Simulation summary

Calculations on InCl (Cmcm) (under biaxial strain of +1.5% in the (001) plane) with DD-RSH-CAM yield a computed band gap Eg of 2.01 eV. With AM05, we obtain for BaPtAl2 (R-3m) a DOS within ~0.2 eV of EF of 0.745 states/eV per atom and an average electron speed at the Fermi level of 4.408 10⁵ m/s. Calculations on GaAlN2 (P-4m2) (at a pressure of 2.5 GPa) with PET-MAD-S 1.6+D3(BJ) (machine-learned potential) yield an average lattice thermal conductivity at 300 K of 123.4 W/mK, a κL (⊥ c, 300 K) of 140.4 W/mK, a phonon thermal conductivity along the c-axis at 300 K of 89.30 W/mK and a directionally averaged lattice thermal conductivity at 300 K without isotope scattering of 134.4 W/mK. With MACE-MPA-0 (machine-learned potential), we obtain for Sn2Zn2SSe3 (R3m) a mean atomic volume of 28.4 Å³/atom. Calculations on Ruddlesden-Popper Sr2TiO4 with PET-OMat-S (machine-learned potential) yield a mean atomic volume of 13.9 Å³/atom. As measured, Sr2TiO4 (I4/mmm) has a volume of 13.58 Å³/atom (diffraction). With HSE06, we obtain for V2O (P-3m1) (remark: without LO-TO splitting) a highest phonon wavenumber at q = 0 (without LO–TO splitting) of 504 1/cm. Calculations on SOBr2 (P21/m) with HSE06+D3(BJ) yield a mean atomic volume of 26.8 Å³/atom. Calculations on La3Tl3S3TeSe2 (Cm) with PBEsol yield a wavenumber of the lowest-lying optical phonon at the Brillouin zone centre (negative if imaginary) of 32.68 1/cm, a ⟨ε∞⟩ of 8.072 and a n_avg (long-wavelength limit, mean over directions) of 2.841. Calculations on LuCoC2 (Amm2) with N12 yield a DOS within ~0.4 eV of EF of 0.397 states/eV per atom. Calculations on BeHgZn2S4 (R3m) with LDA yield a me* of 0.15 m_0. With r2SCAN, we obtain for Sr3Al2As3P (C2) (uniaxially strained by +1.2% along [100]) a ΔE vs. the undeformed cell of 0.947 meV atom⁻¹ and a uniaxial stress σ (positive in tension) of 0.949 GPa. With HSE06, we obtain for wurtzite ZnS (P63mc) (+0.75% uniaxial strain along [1-100]) a computed band gap Eg of 3.28 eV. Experiment gives unstrained ZnS (2H, P63mc) a band gap of 3.91 eV (2 K, gap at Gamma).